Simulation summary

Compound; Space group; System; Theory; Remark; V/N [Å³/atom]; expt.
NbAs; I41md, no. 109; +2.4% biaxial strain in the (001) plane; CHGNet 0.3.0 (machine-learned potential); -; 18.0; unstrained NbAs (I41md): volume = 17.39 Å³/atom (diffraction)
PtTe; R-3m; +2% biaxial strain in the (0001) plane; LDA; -; 22.5; unstrained PtTe (R-3m): volume = 22.65 Å³/atom (diffraction)
β-Hg2MoO4; -; -; r²SCAN+D3(BJ); -; 17.6; -
InAlN2; P3m1, no. 156; P3m1 order with 50% unlike pairs; PET-OMat-S (machine-learned potential); -; 13.2; -
VN; P63/mmc, no. 194; at 9 GPa; PBEsol; -; 8.2; VN (Fm-3m) at ambient pressure: volume = 8.77 Å³/atom (diffraction)
ZrO2; P42/nmc; -; PW91; -; 11.4; volume = 11.16 Å³/atom (diffraction)
SnPtS3Se; P3m1, no. 156; +1.6% biaxial strain in the (0001) plane; PBE+D3(BJ); -; 21.4; -
gamma-Co2SiO4; -; +0.5% biaxial strain in the (001) plane; PET-OMat-S (machine-learned potential); -; 9.9; unstrained Co2SiO4 (Pnma): volume = 10.51 Å³/atom (2 K, diffraction)
GeSiO4; I-4, no. 82; -2% uniaxial strain along [100]; PBE; -; 15.6; -
CsNaF2; R-3m, no. 166; +1% biaxial strain in the (0001) plane; PBE; -; 20.4; -
CaSnBi2; P4/mmm; -; PBEsol; -; 28.5; -
Mg2ZnO3; P-3m1, no. 164; -2.4% uniaxial strain along [0001]; rigid-ion Morse (force field); -; 9.3; -
HfZr2SnSe8; I-4, no. 82; -; MACE-MPA-0 (machine-learned potential); -; 24.6; -
cubic CsTlCl3; Fm-3m, no. 225; -1.5% uniaxial strain along [111]; LDA; -; 31.5; -
AlInGa2Sb4; P-4m2; -; PBE; -; 31.7; -
A15 Nb3Ge; -; +2% biaxial strain in the (110) plane; PET-OMat-S (machine-learned potential); -; 17.6; unstrained Nb3Ge (Pm-3n): volume = 17.25 Å³/atom (diffraction)
GeSc2Se2Te2; I-4m2, no. 119; +2% biaxial strain in the (001) plane; r2SCAN; -; 27.1; -
W2Mo2Se3Te5; Pm, no. 6; -; rev-vdW-DF2; -; 24.8; -
CoSO4; Cmcm, no. 63; -1.2% biaxial strain in the (100) plane; SevenNet-0 (machine-learned potential); -; 11.3; unstrained CoSO4 (Pnma): volume = 11.45 Å³/atom (diffraction)
TiNbGe4; F222, no. 22; -4.5% biaxial strain in the (001) plane; CHGNet 0.3.0 (machine-learned potential); -; 15.8; -
CdHgZn6S8; P3m1, no. 156; -; PBEsol; -; 20.6; -
PbCaTi2O6; P4/mmm; -; r2SCAN; -; 11.9; -
A-site-ordered perovskite CaCu3Ti4O12; -; -; PBE; -; 10.4; volume = 10.15 Å³/atom (diffraction)
Ba2ZrTiO6; P4mm, no. 99; -; rigid-ion Morse (force field); -; 13.9; -
Sr2HfMnO6; P4/mmm; -2% uniaxial strain along [001]; PBE; not the ground state; 12.7; -
Zr4TiN5; C2/m, no. 12; -; PET-OMat-S (machine-learned potential); -; 11.7; -
SrHF; F-43m, no. 216; +0.75% biaxial strain in the (001) plane; AM05; -; 16.4; -
Nb4CrN5; C2/m, no. 12; -; PET-OMat-S (machine-learned potential); -; 10.6; -
MnCo4Ni3; P-4m2, no. 115; -1.5% biaxial strain in the (100) plane; PBEsol; -; 10.5; -
BaBrI; F-43m; at 8 GPa; PBEsol; -; 33.9; -
BaCaTi2O6; P4/mmm, no. 123; +1.5% biaxial strain in the (110) plane; r2SCAN; -; 12.4; -
Li3SbTe4; Fmm2, no. 42; -; PET-OMat-S (machine-learned potential); -; 33.0; -